At the PET-OMat-S (machine-learned potential) level, LaCuSi [P6$_{3}$/mmc] shows a volume of 21.4 Å^3/atom. Measurements on LaCuSi (P63/mmc) find a volume of 21.41 Å³/atom (diffraction).
At the AM05 level, Zr6Al2P [P-62m] shows a volume of 19.9 Å^3/atom.
At the PET-OMAD-S (machine-learned potential) level, In$_{3}$AlAs$_{2}$Sb$_{2}$ [P3m1] (-2% uniaxial strain along [0001]) shows a volume of 29.6 Å^3/atom.
According to r2SCAN+D3(BJ)-ATM, SrCa$_{2}$As$_{2}$ [P$\bar{3}$m1] (+2.4% biaxial strain in the (0001) plane) has a volume of 30.6 Å^3/atom.
According to DFT (r2SCAN), TaSb2 [Immm] has a volume of 24.5 Å^3/atom.
According to MACE-MPA-0 (machine-learned potential), Cd$_{5}$ZnS$_{3}$Se$_{3}$ [R3] has a volume of 27.0 Å^3/atom.
At the PET-OMat-S+D3(BJ) (machine-learned potential) level, Ba$_{3}$CaSe$_{4}$ [Cmmm] shows a volume of 33.4 Å^3/atom.
At the optB88-vdW level, Ba$_{2}$SrNa [P4mm] shows a volume of 52.6 Å^3/atom.
According to r2SCAN+SOC, Zr3ScAu4 [I4mm] has a volume of 19.8 Å^3/atom.
At the DFT (LDA) level, TaW$_{5}$Nb$_{2}$ [I4/mmm] shows a volume of 16.0 Å^3/atom.
At the DFT (r2SCAN) level, LaBi$_{2}$O$_{4}$Br [P4/mmm] (+1.6% uniaxial strain along [100]) shows a volume of 18.7 Å^3/atom.
According to DFT (r2SCAN), Pt$_{4}$AlGa$_{3}$Ge$_{4}$ [P$\bar{4}$3m] (-1% uniaxial strain along [001]) has a volume of 17.6 Å^3/atom.
According to PET-MAD-S 1.6 (machine-learned potential), Au2MgSiTe4 [I-4] has a volume of 30.5 Å^3/atom.
At the DFT (r2SCAN) level, Y$_{2}$ZnNiB$_{2}$N$_{2}$ [P$\bar{4}$m2] shows a volume of 11.8 Å^3/atom.
At the SCAN level, Mg$_{5}$Ni [P4/mmm] shows a volume of 19.3 Å^3/atom.
According to hybrid DFT (HSE06), In$_{5}$P$_{2}$As$_{3}$ [Cm] (at 1.5 GPa) has a volume of 26.7 Å^3/atom.
According to DFT (PBEsol), MgCdZnSe$_{3}$ [Imm2] has a volume of 25.5 Å^3/atom.
According to hybrid DFT (HSE06), CsRb$_{2}$InCl$_{4}$ [P2/m] has a volume of 37.8 Å^3/atom.
At the DFT (r2SCAN) level, MgBeZn$_{2}$Te$_{4}$ [R3m] (-1.6% biaxial strain in the (10-10) plane) shows a volume of 27.8 Å^3/atom.
According to PET-OMAD-S (machine-learned potential), HfGeTe [P4/nmm] has a volume of 20.8 Å^3/atom. Experiment gives HfGeTe (P4/nmm) a volume of 21.22 Å³/atom (diffraction).
According to DFT (r2SCAN), Pb$_{3}$Sn$_{2}$S$_{3}$Se$_{2}$ [R3m] (at 2 GPa) has a volume of 26.0 Å^3/atom.
At the DFT (r2SCAN) level, GaAl$_{3}$As$_{3}$Bi [Pmm2] shows a volume of 24.9 Å^3/atom.
According to DFT (LDA), Sn$_{4}$Se$_{2}$STe [Cmmm] has a volume of 25.9 Å^3/atom.
At the DFT (PBEsol) level, Cs$_{5}$H$_{3}$F$_{2}$ [C2/m] shows a volume of 28.5 Å^3/atom.
According to rev-vdW-DF2, cinnabar (HgS) [P3$_{2}$21] (+0.75% uniaxial strain along [0001]) has a volume of 24.3 Å^3/atom. In the lab, unstrained HgS (P3221) shows a volume of 23.55 Å³/atom (diffraction).
At the PET-OMAD-S (machine-learned potential) level, PbSiGe$_{6}$ [I$\bar{4}$] shows a volume of 24.3 Å^3/atom.
At the SevenNet-l3i5 (machine-learned potential) level, Ge2Sn2S3Se [Cm] shows a volume of 24.4 Å^3/atom.
According to DFT (r2SCAN), LaTiPt$_{2}$Zn [I$\bar{4}$m2] (+0.75% biaxial strain in the (100) plane) has a volume of 19.9 Å^3/atom.
According to OFR2, HfMo$_{3}$ [P4/mmm] has a volume of 16.4 Å^3/atom.
According to rVV10, ZrTiTe4 [P2/m] (-3% uniaxial strain along [001]) has a volume of 29.2 Å^3/atom.
At the DFT (r2SCAN) level, Ca2Mg2SeS3 [Amm2] shows a volume of 23.0 Å^3/atom.
According to DFT (LDA), NiS$_{2}$ [P$\bar{3}$m1] (remark: doubtful: it relaxed to a cell whose proportions differ from the given one's by over 8%) has a volume of 14.0 Å^3/atom. As measured, NiS2 (Pa-3) has a volume of 15.32 Å³/atom (295 K, diffraction).